At the DFT-PBEsol level, alpha-WP2 (+0.5% isotropic strain within the (010) plane) shows a unit-cell parameter a of 8.509 angstrom, a b-axis length of 3.142 angstrom, a c of 7.490 angstrom, a ρ of 9.341 g/cm^3, an average nearest-neighbor distance of 2.389 angstrom and a minimum distance from W to its nearest neighbors of 2.467 angstrom. In the lab, WP2 (alpha, monoclinic OsGe2-type, C2/m) shows a = 8.49, b = 3.162, c = 7.456 Å (single crystal, single-crystal X-ray diffraction, on the paper's own axes). In the lab, unstrained WP2 (α, C2/m) shows a density of 9.3 g/cm³. At the DFT-PBEsol level, ZrTiO4 (Cmmm, no. 65) (uniaxially strained by +1.5% along [010]) shows a unit-cell parameter a of 6.650 angstrom, a b-axis length of 6.807 angstrom, a c of 3.095 angstrom, a ρ of 4.815 g/cm^3, an average nearest-neighbor distance of 1.989 angstrom and a minimum distance from Ti to its nearest neighbors of 1.958 angstrom. In the lab, unstrained ZrTiO4 (orthorhombic, Pbcn) shows a density of 5.15 g/cm³ (theoretical density from unit cell). According to DFT-PBE, InGa3O6 (Cm) (+0.5% biaxial strain in the (001) plane) has a unit-cell parameter a of 12.87 angstrom, a b-axis length of 3.193 angstrom, a c of 5.993 angstrom, a ρ of 5.810 g/cm^3, an average nearest-neighbor distance of 1.912 angstrom and a minimum distance from Ga to its nearest neighbors of 1.844 angstrom. According to PBE+D3(BJ), Ga2SSe2 (P3m1, no. 156) (under an applied pressure of 3 GPa) has a unit-cell parameter a of 3.608 angstrom, a c of 8.658 angstrom, a ρ of 5.604 g/cm^3 and an average nearest-neighbor distance of 2.470 angstrom.